DFT results

Compound & Space group & System & Method & Remark & Result & experiment \\
\hline
tetragonal PtPd$_2$Cu$_9$ & I4/mmm & I4/mmm configuration, 67% heteroatomic pairs & PBEsol & - & density of electronic states g(E) within roughly 0.4 eV on either side of the Fermi level 0.404 states/eV per atom; total energy with respect to the P4/mmm-ordered phase -2.586 meV/atom & - \\
BaCd3O4 & Cmmm & - & MACE-MPA-0 (machine-learned potential) & - & ΔH$_f$ -1.43 eV atom⁻¹ & - \\
orthorhombic ZnGaNO & Pca2$_1$ & - & HSE06 & - & computed direct gap E$_g$,dir 2.668 eV; optical transition energy (median) 9.490 eV & - \\
monoclinic Co$_8$Rh$_3$ & C2/m & - & r2SCAN & - & net magnetization 1.65 μB per atom & - \\
trigonal NbV$_2$Se$_4$Te$_2$ & P3m1 & lattice fixed to that of NbMo$_2$Se$_4$Te$_2$ & HSE06+D3(BJ) & - & computed energy gap 0.00 eV & - \\
Mn3STe2 & P3m1 & - & PBEsol & - & ρ$_{calc}$ 4.665 g/cm3; average nearest-neighbor distance 2.534 angstrom; lattice parameter a 4.201 angstrom; c-axis lattice parameter 21.05 angstrom; mean Mn-site bond distance (CN = 4) 2.604 angstrom & - \\
orthorhombic Mn$_2$Au$_5$Si & Pbam & - & PBEsol+DMFT & - & maximum long-time d-shell magnetic moment in the paramagnetic phase 3.868 μ_B; instantaneous d-shell moment (maximum over sites) 3.944 μ_B & - \\
trigonal Mo$_2$Re$_2$S$_5$Te$_3$ & P3m1 & - & r2SCAN & doubtful: it includes the strain energy of another functional's geometry & ΔH$_f$ -0.39 eV atom⁻¹ & - \\
tetragonal Sc$_4$Rh$_8$Zn$_2$CdGa & I4/mmm & - & PBEsol & - & atomic volume 15.0 Å^3/atom & - \\
orthorhombic Cs$_4$Au$_2$AsP & Amm2 & -2.4% uniaxial deformation along [100] & GLLB-SC & - & hole effective mass (harmonic mean over directions) 1.240 m_e & - \\
rhombohedral ZrIrNiSn & R3m & -2.4% uniaxial deformation along [11$\bar{2}$0] & r2SCAN & - & atomic volume 16.7 Å^3/atom & - \\
trigonal Pt$_3$Ga$_2$ & P$\bar{3}$m1 & - & OFR2 & - & density of electronic states g(E) within roughly 0.2 eV on either side of the Fermi level 0.427 states/eV per atom & - \\
orthorhombic silver dicyanamide & Pnma & under an applied pressure of 4 GPa & r2SCAN & - & hole effective mass (harmonic mean over directions) 2.336 m_e & - \\
Heusler InMnAu$_2$ & - & - & TM & - & ΔH$_f$ -0.13 eV atom⁻¹ & - \\
rhombohedral BaNbAs$_2$ & R$\bar{3}$m & - & HISS & - & computed energy gap 0.00 eV & - \\
tetragonal Mo$_5$Ge$_3$ & I4/mcm & - & MS-B86bl & - & density of electronic states g(E) within roughly 0.4 eV on either side of the Fermi level 0.658 states/eV per atom & - \\
trigonal Ba$_3$ScFe$_2$O$_9$ & P$\bar{3}$m1 & - & r2SCAN & - & atomic volume 12.7 Å^3/atom & - \\
hexagonal TiMoS$_2$Te$_2$ & P$\bar{6}$m2 & - & vdW-DF-cx & - & atomic volume 21.4 Å^3/atom & - \\
C4H12F4O2S2Sn2 & P-1 & - & vdW-DF3-opt1 & - & atomic volume 11.3 Å^3/atom & volume = 11.90 Å³/atom (100 K, diffraction) \\
rhombohedral barium hexafluoronickelate(IV) & R$\bar{3}$m & - & HSE06 & - & lattice parameter a 7.363 angstrom; c-axis lattice parameter 7.006 angstrom; ρ$_{calc}$ 4.695 g/cm3; average nearest-neighbor distance 1.904 angstrom; shortest center-to-vertex distance in the Ba coordination polyhedron 2.830 angstrom; longest Ba–neighbour distance in the first coordination sphere 2.831 angstrom & - \\
antiperovskite Sr3SnO & Pm-3m & -1% biaxial strain in the (001) plane & PBEsol & - & reflectance at 589 nm 39.38 %; refractive index at 589 nm 3.382; extinction coefficient at 589 nm 1.764; refractive index at 193 nm 0.875; extinction coefficient at 193 nm 1.401 & - \\
tetragonal Sr$_2$AgBi & P4/mmm & P4/mmm configuration, 33% heteroatomic pairs & r2SCAN & - & density of electronic states g(E) within roughly 0.4 eV on either side of the Fermi level 0.458 states/eV per atom; total energy with respect to the Fm$\bar{3}$m-ordered phase 122.7 meV/atom & - \\
RbBaP & F-43m & - & PBEsol & - & conduction-band effective mass 0.25 m_e & - \\
C18H12F4 & P-1 & -1% uniaxial strain along [010] & HSE06+D3 & - & computed direct gap E$_g$,dir 2.380 eV; strain energy -0.124 meV/atom; uniaxial tensile stress (negative in compression) 0.075 GPa & - \\